Computed values

TiVO₄ [#65]
functional: vdW-DF2
remark: doubtful: it includes the strain energy of another functional's geometry
heat of formation: -2.99 eV/atom

HgTe, (110) surface slab, approx. thickness 12 Å, S instead of the outermost Te
functional: PBE
electron affinity χ: 5.05 eV

Hf₂ZrNb₂S₁₀ [#8], 2D slab, layer count 1
functional: PBE+D3(BJ)
cleaving energy: 0.48 J/m²

MoSe₂, point defect P(Se) in a sheet, with 7.14% phosphorus
functional: HSE03
computed max. energy gap near EF: 1.312 eV
computed HOMO-LUMO energy gap ΔEHL: 0.426 eV
net spin magnetization integrated over the cell: 1 μB
largest local magnetic moment (spin contribution): 0.220 μB

Co₄Cu(001) slab [#71], 12.2 Å slab
functional: r2SCAN
net spin moment: 1.44 μB/atom

Mo₃InSe₃(0001) slab [#176], 9.0 Å slab
functional: PBEsol
γ_surf: 1.07 J/m²

γ-InSe, 2D slab, 3 monolayers
functional: optB88-vdW
electron affinity χ: 4.95 eV
measured: InSe (layered, R3m): electron affinity 4.45 eV (few layers)

cubic LuH₂
functional: r2SCAN
mean density of states in a window of roughly ±0.2 eV centred on EF: 0.178 states/eV per atom
Fermi-surface average of vF: 7.746 10⁵ m/s